First-principles data

According to r2SCAN, C replacing P (site 2 of 3) in In6P5As (P-4m2) (substitution level 1/10) has an a-axis lattice constant of 4.149 Å, a c-axis lattice parameter of 17.62 Å, a ⟨d⟩ from the doped site to its 4 NNs of 2.227 Å and a ΔV/V (per-atom volumes) of -3.533 %.
At the r2SCAN level, Ti replacing Hf (site 2 of 2) in WZr2Hf2C5 (R3m) (x_Ti = 16.7%) shows an a-axis lattice constant of 3.242 Å, a c-axis lattice parameter of 39.77 Å, a ⟨d⟩ from the doped site to its 6 NNs of 2.262 Å and a ΔV/V (per-atom volumes) of -1.095 %.
According to r2SCAN, W5Ta6Ti (Immm) has an a-axis lattice constant of 4.560 Å, a lattice constant b of 6.470 Å, a c-axis lattice parameter of 13.74 Å, a density of 16.82 g cm⁻³, an average nearest-neighbor distance ⟨dNN⟩ of 2.783 Å and a minimum interatomic distance of 2.777 Å.
According to r2SCAN, Sb replacing Si in Al2CaSiO6 (Cc) (substitution level 1/4) has an a-axis lattice constant of 9.842 Å, a lattice constant b of 8.656 Å, a c-axis lattice parameter of 5.293 Å, a ⟨d⟩ from the doped site to its 4 NNs of 1.965 Å and a ΔV/V (per-atom volumes) of 3.337 %.
According to r2SCAN, Cu2PdHf2 (P4/mbm) has an a-axis lattice constant of 6.866 Å and a c-axis lattice parameter of 3.442 Å.
According to r2SCAN, MgHg2S3 (Cm) has an a-axis lattice constant of 7.155 Å, a lattice constant b of 12.39 Å, a c-axis lattice parameter of 7.135 Å, a density of 5.811 g cm⁻³, an average nearest-neighbor distance ⟨dNN⟩ of 2.499 Å and an interaxial angle β in the conventional cell of 109.5 deg.
At the PBEsol level, CoRh4 (I4/mmm) shows an a-axis lattice constant of 2.653 Å, a c-axis lattice parameter of 18.37 Å, a density of 12.09 g cm⁻³, an average nearest-neighbor distance ⟨dNN⟩ of 2.593 Å and an avg. distance from Co to its 12 NNs of 2.587 Å.
At the r2SCAN level, SnGaIrCa (Cmc21) shows an a-axis lattice constant of 4.276 Å, a lattice constant b of 10.60 Å and a c-axis lattice parameter of 7.284 Å.
At the r2SCAN level, Zr3ScS (Pm-3m) shows an a-axis lattice constant of 4.878 Å, a density of 5.017 g cm⁻³, an average nearest-neighbor distance ⟨dNN⟩ of 2.641 Å and an avg. distance from S to its 6 NNs of 2.439 Å.
At the r2SCAN+D3(BJ) level, In substituting for Sn (next to 6 Se) in Sn2Ge2S3Se5 (P3m1) (1 in 6) shows an a-axis lattice constant of 3.636 Å, a c-axis lattice parameter of 24.41 Å, a ⟨d⟩ from the doped site to its 6 NNs of 2.697 Å and a ΔV/V (per-atom volumes) of 0.001 %.
At the PBEsol level, K replacing Rb in elpasolite HoNaRb2F6 (substitution level 1/6) (remark: doubtful: the cells may be in different spin or electronic states, so their differences needn't come from the stated change) shows an a-axis lattice constant of 8.828 Å, a ⟨d⟩ from the doped site to its 12 NNs of 3.113 Å and a ΔV/V (per-atom volumes) of -0.323 %.
According to PBEsol, InAu4Sb (P2/c) has an a-axis lattice constant of 7.102 Å, a lattice constant b of 6.494 Å and a c-axis lattice parameter of 5.537 Å.
At the HSE06+D3 level, TiHf2Se6 (P-31m) shows an a-axis lattice constant of 6.359 Å, a c-axis lattice parameter of 6.281 Å, a density of 6.633 g cm⁻³, an average nearest-neighbor distance ⟨dNN⟩ of 2.585 Å and an avg. distance from Hf to its 6 NNs of 2.648 Å.
At the PBEsol level, AuCaAs (P63mc) shows an a-axis lattice constant of 4.401 Å, a c-axis lattice parameter of 7.801 Å, a density of 7.918 g cm⁻³, an average nearest-neighbor distance ⟨dNN⟩ of 2.742 Å and a minimum interatomic distance of 2.553 Å.
At the r2SCAN level, O replacing F (6-fold site) in AuNaCs2F6 (I4/mmm) (substitution level 1/18) shows an a-axis lattice constant of 6.061 Å, a c-axis lattice parameter of 9.903 Å, an average distance from the dopant site to its nearest neighbor of 1.881 Å and a ΔV/V (per-atom volumes) of 0.150 %.
According to r2SCAN, Sb replacing Cd (site 5 of 5) in HgCd5Se5Te (Cm) (substitution level 1/15) has an a-axis lattice constant of 16.48 Å, a lattice constant b of 4.403 Å, a c-axis lattice parameter of 10.47 Å, a ⟨d⟩ from the doped site to its 4 NNs of 2.837 Å and a ΔV/V (per-atom volumes) of 1.811 %.
At the r2SCAN level, B replacing N in BiRhBa2N (P4/mmm) (substitution level 1/6) shows an a-axis lattice constant of 6.120 Å, a c-axis lattice parameter of 3.800 Å, a ⟨d⟩ from the doped site to its 2 NNs of 1.962 Å and a ΔV/V (per-atom volumes) of 1.080 %.
At the r2SCAN level, Mn substituting for Mg in MgLa2N2 (I4/mmm) (1 in 5) shows an a-axis lattice constant of 3.781 Å, a c-axis lattice parameter of 13.40 Å, a ⟨d⟩ from the doped site to its 2 NNs of 1.971 Å and a ΔV/V (per-atom volumes) of -1.750 %.
At the r2SCAN level, Ti replacing Sn in NaCl-type tin selenide (substitution level 1/16) shows an a-axis lattice constant of 5.988 Å, a ⟨d⟩ from the doped site to its 6 NNs of 2.792 Å and a ΔV/V (per-atom volumes) of -1.713 %.
At the HSE06 level, ordered CdS0.4Se0.6 (Cm) shows an a-axis lattice constant of 7.395 Å, a lattice constant b of 4.269 Å and a c-axis lattice parameter of 17.63 Å.
According to PBEsol, AuLaBaTe3 (P21/m) has an a-axis lattice constant of 9.310 Å, a lattice constant b of 4.514 Å and a c-axis lattice parameter of 9.992 Å.
According to r2SCAN, Tl2MgSiSe4 (I-42m) has an a-axis lattice constant of 8.130 Å and a c-axis lattice parameter of 6.539 Å.
According to r2SCAN, InAgPt6 (P4/mmm) has an a-axis lattice constant of 3.999 Å and a c-axis lattice parameter of 7.956 Å.
According to r2SCAN, Ag3NO3Se (R3c) has an a-axis lattice constant of 8.460 Å and a c-axis lattice parameter of 11.56 Å. In the lab, Ag3NO3Se (R3c) shows a = 8.462, c = 11.372 Å (crystal structure determination).
According to HSE06, CuAcF6 (R-3m) has an a-axis lattice constant of 7.161 Å, a c-axis lattice parameter of 6.885 Å, a density of 6.592 g cm⁻³, an average nearest-neighbor distance ⟨dNN⟩ of 1.978 Å and a minimum interatomic distance of 1.879 Å.
According to r2SCAN, VWAsP (Pmn21) has an a-axis lattice constant of 3.321 Å, a lattice constant b of 5.760 Å, a c-axis lattice parameter of 6.233 Å, a density of 9.491 g cm⁻³, an average nearest-neighbor distance ⟨dNN⟩ of 2.413 Å and a minimum interatomic distance of 2.370 Å.
According to r2SCAN, Cu replacing Co in CoFeMn2N4 (I-4) (substitution level 1/4) has an a-axis lattice constant of 4.224 Å, a c-axis lattice parameter of 8.482 Å, a ⟨d⟩ from the doped site to its 4 NNs of 1.973 Å and a ΔV/V (per-atom volumes) of 0.910 %.
According to r2SCAN, a two-dimensional structure of Zn2CdSe3 has an a-axis lattice constant of 4.189 Å, a lattice constant b of 12.69 Å and a vertical height h between the lowest and highest atoms of 3.186 Å.
According to r2SCAN, Sn replacing Al (site 4 of 6) in Al3As2Sb (Pm) (substitution level 1/12) has an a-axis lattice constant of 7.205 Å, a lattice constant b of 4.187 Å, a c-axis lattice parameter of 10.19 Å, a ⟨d⟩ from the doped site to its 4 NNs of 2.711 Å and a ΔV/V (per-atom volumes) of 2.668 %.
According to r2SCAN, P substituting for N (site 2 of 3) in Ti7C2N5 (C2/m) (20% P) has an a-axis lattice constant of 10.25 Å, a lattice constant b of 3.067 Å, a c-axis lattice parameter of 9.448 Å, a ⟨d⟩ from the doped site to its 6 NNs of 2.399 Å and a ΔV/V (per-atom volumes) of 8.868 %.
According to PBEsol, Ge replacing O in ceria (CeO2) (substitution level 1/32) has an a-axis lattice constant of 5.485 Å, a ⟨d⟩ from the doped site to its 4 NNs of 2.066 Å and a ΔV/V (per-atom volumes) of 4.813 %.
At the PBEsol level, Fe replacing Al in Al2Pd (Fm-3m) (substitution level 1/16) shows an a-axis lattice constant of 5.876 Å, a ⟨d⟩ from the doped site to its 4 NNs of 2.541 Å and a ΔV/V (per-atom volumes) of -0.658 %.